| compound | system | theory | computed minimum direct band gap [eV] | experimental value |
|---|---|---|---|---|
| alpha-gallium nitride | uniaxial strain ∥ [1-100]: +2%, transverse dimensions constant | GLLB-SC | 2.688 | unstrained GaN (P63mc): band gap 3.34 eV |
| rutile tin dioxide | (001) biaxial strain, ε_∥ = +3.6%, ε_⊥ = 0 | HSE06@PBE | 2.070 | unstrained SnO2 (P42/mnm): band gap 3.6 eV (bulk) |